{"formula": "monoclinic AlBN2", "sg": "Cm", "xc": "HSE06@PBE", "calculated largest energy gap near the Fermi level [eV]": 3.592, "calculated highest occupied to lowest unoccupied eigenvalue gap [eV]": 3.592}
{"formula": "tetragonal ZnS (zinc(II) sulfide)", "sg": "I-4m2", "case": "neutral Zn vacancy, biaxial ε∥ = -1% on (001), 32 atoms/cell", "xc": "GGA-PBEsol", "remark": "doubtful: the moment doesn't fit the electron count, so bands are partly filled on this k-mesh", "calculated largest energy gap near the Fermi level [eV]": 2.098, "calculated highest occupied to lowest unoccupied eigenvalue gap [eV]": 0.000, "measured": "undoped ZnS (sphalerite, F-43m): band gap = 3.7 eV (0 K)"}
{"formula": "hexagonal AlVC2", "sg": "P63mc", "case": "Pb on the Al site, substituted fraction x = 1/8", "xc": "TPSS", "calculated largest energy gap near the Fermi level [eV]": 0.545, "calculated highest occupied to lowest unoccupied eigenvalue gap [eV]": 0.000}
{"formula": "hexagonal Sn3Ge3N8", "sg": "P-6", "xc": "HSE06@PBE", "calculated largest energy gap near the Fermi level [eV]": 1.726, "calculated highest occupied to lowest unoccupied eigenvalue gap [eV]": 1.726}
{"formula": "CdCl2", "case": "sheet", "xc": "r²SCAN", "calculated largest energy gap near the Fermi level [eV]": 4.750, "calculated highest occupied to lowest unoccupied eigenvalue gap [eV]": 4.750}
{"formula": "rhombohedral InAl4P3As2", "sg": "R3m", "case": "neutral As-on-P antisite defect (next to 4 Al), 40-site supercell", "xc": "revTPSS", "remark": "doubtful", "calculated largest energy gap near the Fermi level [eV]": 1.202}
{"formula": "tetragonal Mg3Zn2O5", "sg": "I4/mmm", "case": "In on the Mg site (site 1 of 2), substituted fraction x = 1/15", "xc": "r²SCAN", "calculated largest energy gap near the Fermi level [eV]": 2.416, "calculated highest occupied to lowest unoccupied eigenvalue gap [eV]": 0.000}
{"formula": "monoclinic caustic soda", "case": "Ba on the Na site, doped with 12.5% barium", "xc": "GGA-PBEsol", "calculated largest energy gap near the Fermi level [eV]": 1.986, "calculated highest occupied to lowest unoccupied eigenvalue gap [eV]": 0.000}
{"formula": "SnSiO4", "sg": "Cmmm", "case": "Al substituting for Sn, 1 in 8", "xc": "PBE+D3", "calculated largest energy gap near the Fermi level [eV]": 2.256, "calculated highest occupied to lowest unoccupied eigenvalue gap [eV]": 0.000}
{"formula": "rhombohedral Ge4TeSe3", "sg": "R3m", "xc": "PBE0@PBE", "calculated largest energy gap near the Fermi level [eV]": 0.599, "calculated highest occupied to lowest unoccupied eigenvalue gap [eV]": 0.599}
{"formula": "trigonal GeSi5", "sg": "P3m1", "case": "P on the Ge site (site 2 of 2), substituted fraction x = 1/6", "xc": "GGA-PBE", "calculated largest energy gap near the Fermi level [eV]": 0.316, "calculated highest occupied to lowest unoccupied eigenvalue gap [eV]": 0.000}
{"formula": "tetragonal In4Ga3AlN8", "sg": "P-4", "case": "neutral Al-on-In antisite defect (site 1 of 3), 32-site supercell", "xc": "HSE06@PBE", "calculated largest energy gap near the Fermi level [eV]": 1.614, "calculated highest occupied to lowest unoccupied eigenvalue gap [eV]": 1.614}
{"formula": "CuAu-ordered AlInAs2", "sg": "P-4m2", "xc": "mBJ", "calculated largest energy gap near the Fermi level [eV]": 1.575, "calculated highest occupied to lowest unoccupied eigenvalue gap [eV]": 1.575}
{"formula": "Na2Ga2Se3", "sg": "C2/m", "case": "S substituting for Se (site 1 of 2), 1 in 12", "xc": "HSE06@PBE", "calculated largest energy gap near the Fermi level [eV]": 1.885, "calculated highest occupied to lowest unoccupied eigenvalue gap [eV]": 1.885}
{"formula": "monoclinic Ge2SSe", "sg": "P21/m", "case": "Sb on the Se site, doped with 12.5% antimony", "xc": "DFT-LDA", "calculated largest energy gap near the Fermi level [eV]": 0.551, "calculated highest occupied to lowest unoccupied eigenvalue gap [eV]": 0.000, "measured": "undoped Ge2SSe (alloy, Pnma): band gap = 1.28 eV (optical absorption)"}
{"formula": "trigonal Al2PAs", "sg": "P3m1", "case": "Sn on the Al site (next to 3 As and 1 P), substituted fraction x = 1/18", "xc": "rSCAN", "calculated largest energy gap near the Fermi level [eV]": 1.606, "calculated highest occupied to lowest unoccupied eigenvalue gap [eV]": 0.000}
{"formula": "monoclinic GaAl2B2N5", "sg": "Cm", "case": "Mg on the Al site (site 1 of 2), doped with 25% magnesium", "xc": "GGA-PBEsol", "calculated largest energy gap near the Fermi level [eV]": 2.854, "calculated highest occupied to lowest unoccupied eigenvalue gap [eV]": 0.000}
{"formula": "tetragonal InBN2", "sg": "P-4m2", "case": "Cd on the In site, substituted fraction x = 1/8", "xc": "GGA-PBE", "remark": "doubtful: the moment doesn't fit the electron count, so bands are partly filled on this k-mesh", "calculated largest energy gap near the Fermi level [eV]": 0.533, "calculated highest occupied to lowest unoccupied eigenvalue gap [eV]": 0.000}
{"formula": "zinc-blende AlP", "sg": "F-43m", "case": "Sn substituting for Al, 1 in 27", "xc": "GGA-PBE", "calculated largest energy gap near the Fermi level [eV]": 1.617, "calculated highest occupied to lowest unoccupied eigenvalue gap [eV]": 0.000, "measured": "undoped AlP (zincblende, F-43m): band gap = 2.41 eV (298 K, indirect)"}
{"formula": "ZnSiN2", "sg": "P3m1", "xc": "HSE", "calculated largest energy gap near the Fermi level [eV]": 1.874, "calculated highest occupied to lowest unoccupied eigenvalue gap [eV]": 1.874}
{"formula": "tetragonal BaPbTi2O6", "sg": "P4mm", "case": "neutral Ti vacancy, 30-site supercell", "xc": "HSE", "remark": "doubtful", "calculated largest energy gap near the Fermi level [eV]": 1.397}
{"formula": "6H-cadmium(II) iodide", "sg": "P3m1", "case": "Se on the I site (site 3 of 6), doped with 16.7% selenium", "xc": "PBE+D3(BJ)", "calculated largest energy gap near the Fermi level [eV]": 1.437, "calculated highest occupied to lowest unoccupied eigenvalue gap [eV]": 0.000, "measured": "undoped CdI2 (P63mc): band gap = 3.47 eV (an indirect gap, at an unstated temperature, from the absorption edge)"}
{"formula": "beta-trisilicon tetranitride", "sg": "P63/m", "case": "Ce on the Si site, substituted fraction x = 1/12", "xc": "HSE", "calculated largest energy gap near the Fermi level [eV]": 2.785, "calculated highest occupied to lowest unoccupied eigenvalue gap [eV]": 2.785, "measured": "undoped Si3N4 (amorphous): band gap = 5.0 eV (298 K)"}
{"formula": "trigonal Pb2CdI6", "sg": "P3m1", "case": "Ga on the Pb site (site 1 of 2), substituted fraction x = 1/8", "xc": "DFT-LDA", "calculated largest energy gap near the Fermi level [eV]": 1.136, "calculated highest occupied to lowest unoccupied eigenvalue gap [eV]": 0.000}
{"formula": "LaLuO3", "sg": "P3m1", "xc": "PBE0@PBE", "calculated largest energy gap near the Fermi level [eV]": 6.686, "calculated highest occupied to lowest unoccupied eigenvalue gap [eV]": 6.686, "measured": "LaLuO3 (perovskite, Pnma): optical gap = 5.6 eV"}
{"formula": "In2Ga6Se5S3", "sg": "P3m1", "xc": "PBE+D3(BJ)", "calculated largest energy gap near the Fermi level [eV]": 0.629, "calculated highest occupied to lowest unoccupied eigenvalue gap [eV]": 0.629}
{"formula": "monoclinic Zn4S3Se", "sg": "Pm", "xc": "PBE+U", "calculated largest energy gap near the Fermi level [eV]": 2.179, "calculated highest occupied to lowest unoccupied eigenvalue gap [eV]": 2.179}
{"formula": "trigonal WMoSe3Te", "sg": "P3m1", "case": "neutral Se vacancy (site 2 of 3), 24-site supercell", "xc": "HSE06@PBE", "calculated largest energy gap near the Fermi level [eV]": 0.843, "calculated highest occupied to lowest unoccupied eigenvalue gap [eV]": 0.843}
{"formula": "Ba2ZrTiO6", "sg": "P4mm", "xc": "GGA-PBE", "calculated largest energy gap near the Fermi level [eV]": 2.454, "calculated highest occupied to lowest unoccupied eigenvalue gap [eV]": 2.454, "measured": "Ba2ZrTiO6 (alloy, Pm-3m): band gap = 3.3 eV (diffuse reflectance)"}
{"formula": "Ga5PAs4", "sg": "Cm", "case": "neutral P-on-As antisite (site 2 of 4), 30-atom cell", "xc": "HSE06@PBE", "calculated largest energy gap near the Fermi level [eV]": 1.501, "calculated highest occupied to lowest unoccupied eigenvalue gap [eV]": 1.501, "measured": "undoped Ga5PAs4 (alloy, F-43m): band gap = 1.62 eV (300 K)"}
{"formula": "orthorhombic Mg3Zn4S3Se4", "sg": "Imm2", "case": "P on the Se site (site 4 of 4), doped with 25% phosphorus", "xc": "WC", "calculated largest energy gap near the Fermi level [eV]": 1.421, "calculated highest occupied to lowest unoccupied eigenvalue gap [eV]": 0.000}
{"formula": "trigonal SnSSe", "sg": "P3m1", "xc": "HSE06@PBE", "calculated largest energy gap near the Fermi level [eV]": 0.999, "calculated highest occupied to lowest unoccupied eigenvalue gap [eV]": 0.999, "measured": "SnSSe (alloy, P-3m1): band gap = 1.59 eV (nanostructure, diffuse reflectance)"}